Calculated properties

- tausonite (strontium titanium oxide): LAK mean electron mass 0.65 electron masses [experiment: electron mass = 1.5 mₑ (a cyclotron mass, at a low temperature, by quantum oscillations, on electron-doped single crystals)]
- tetragonal Ga4NPAs2 (space group I-4), -1% biaxial strain parallel to (001): DFT (PBEsol) mean electron mass 0.06 electron masses